Crystal  Symmetry  System  measured  Method  Atomic volume [Å3/atom]
Ni2PdInSn2  Imma, No. 74  -  -  r2SCAN  18.2
Heusler TiCu2In  -  -  volume = 15.05 Å³/atom (diffraction)  PBEsol  14.6
Sr2CuInO3S  P4/nmm, No. 129  +1.6% biaxial strain in the (001) plane  -  r2SCAN+D3(BJ)-ATM  16.3
CaMgAsCl  R-3m  at 6 GPa  -  HSE06+D3  21.5
Cd3Sc3As3SeS2  Cm, No. 8  -  -  r2SCAN+SOC  27.4
ScTiP2  R-3m, No. 166  -  -  BEEF-vdW  16.9
ordered NaBr0.5Cl0.5  Cmmm, No. 65  -  -  MS1  33.3
Pb4O2F2IBr  Cmm2  -  -  MS1  23.6
Te  R-3  at 0.5 GPa  Te (P3121) at ambient pressure: volume = 33.94 Å³/atom (diffraction)  WC  33.3
CdInBiTe  R3m, No. 160  -  -  PET-OMAD-S (machine-learned potential)  36.1
CaBi2TiO6  R3  -  -  rev-vdW-DF2+U  14.1
ordered Ti0.5Hf0.5O2  I41/a, No. 88  -  -  PBEsol  10.4
Ni5Al3  Cmmm, No. 65  +1% biaxial strain in the (100) plane  -  OFR2  11.3
VPtGe  P21/m, No. 11  -  -  HSE06  14.3
KRbAl2O4  I-4, No. 82  -  -  r2SCAN+D3(BJ)  14.7
Fe5Al2  R-3m, No. 166  -  -  r2SCAN  12.2
ordered Si0.5Ge0.25Sn0.25  Fmm2, No. 42  +1.5% uniaxial strain along [001]  -  GFN1-xTB (tight binding)  26.0
B2CTe  I-42d, No. 122  -  -  PET-OMAD-S (machine-learned potential)  11.4
ordered CdS0.6Te0.4  I-4m2, No. 119  -  -  r2SCAN  29.0
Ga2AlP2As  P3m1  +1.2% biaxial strain in the (0001) plane  -  PBEsol+D3(BJ)  21.2
CaCu2Sn2  C2/m, No. 12  -1% uniaxial strain along [001]  -  LDA  20.0
InAl3AsSb3  R3m, No. 160  -  -  PBEsol  28.9
Li4OCl2  I4/mmm, No. 139  -  -  r2SCAN  13.2
RbCsCd2As2  P-3m1, No. 164  -  -  HSE06  34.2